{"compound": "Tl3Ce2PrS6", "space_group": "No. 12", "method": "r2SCAN+rVV10", "volume [A^3/atom]": 28.1}
{"compound": "NiAuIn", "space_group": "No. 74", "method": "DFT-r2SCAN", "volume [A^3/atom]": 18.3}
{"compound": "Mn2Pd6B", "space_group": "Fm-3m", "method": "DFT-r2SCAN", "volume [A^3/atom]": 14.3}
{"compound": "Y3ScSe4", "space_group": "Cmmm", "method": "DFT-r2SCAN", "volume [A^3/atom]": 23.0}
{"compound": "Y5Sc5Si6", "space_group": "Amm2", "method": "DFT-r2SCAN", "volume [A^3/atom]": 22.0}
{"compound": "Ti4C2SbP", "space_group": "No. 187", "method": "DFT-r2SCAN", "volume [A^3/atom]": 13.7}
{"compound": "CuNiGaF6", "space_group": "No. 163", "method": "r2SCAN+U", "volume [A^3/atom]": 11.8}
{"compound": "BaRuIrB2", "space_group": "No. 119", "method": "DFT-r2SCAN", "volume [A^3/atom]": 18.0}
{"compound": "Rb2ZnSi3O8", "space_group": "No. 1", "method": "DFT-r2SCAN", "volume [A^3/atom]": 15.2}
{"compound": "GaC4N2H4Cl3", "space_group": "C2/c", "measured": "volume 14.27 Å³/atom (123 K, diffraction)", "method": "r2SCAN+rVV10", "volume [A^3/atom]": 13.9}
{"compound": "Rh2IrO6", "space_group": "Pnnm", "method": "DFT-r2SCAN", "volume [A^3/atom]": 10.8}
{"compound": "LiAc2HS3", "space_group": "No. 71", "method": "DFT-r2SCAN", "volume [A^3/atom]": 21.5}
{"compound": "CeThS4", "space_group": "P4/mmm", "method": "DFT-r2SCAN", "volume [A^3/atom]": 24.2}
{"compound": "AgAlSiO4", "space_group": "No. 161", "method": "DFT-r2SCAN", "volume [A^3/atom]": 18.1}
{"compound": "RaPoO3", "space_group": "P21/m", "method": "r2SCAN+rVV10", "volume [A^3/atom]": 19.9}
{"compound": "Mg7Ga2Al2", "space_group": "No. 2", "method": "DFT-r2SCAN", "volume [A^3/atom]": 20.7}
{"compound": "Ca2Pd2In", "space_group": "No. 65", "method": "DFT-r2SCAN", "volume [A^3/atom]": 23.7}
{"compound": "KMnAs2O7", "space_group": "No. 2", "method": "r2SCAN+U", "volume [A^3/atom]": 14.3}
{"compound": "Ta5AlGe2", "space_group": "No. 140", "method": "DFT-r2SCAN", "volume [A^3/atom]": 16.7}
{"compound": "Ba2MnHfTe5", "space_group": "No. 36", "method": "r2SCAN+rVV10", "volume [A^3/atom]": 34.2}
{"compound": "WPd9Zn2", "space_group": "No. 123", "method": "DFT-r2SCAN", "volume [A^3/atom]": 14.7}
{"compound": "V2Rh9Pt", "space_group": "No. 123", "method": "DFT-r2SCAN", "volume [A^3/atom]": 13.7}
{"compound": "Sc5Ga5Al2", "space_group": "No. 12", "method": "DFT-r2SCAN", "volume [A^3/atom]": 18.6}
{"compound": "CaAc2TcO6", "space_group": "No. 14", "method": "DFT-r2SCAN", "volume [A^3/atom]": 14.5}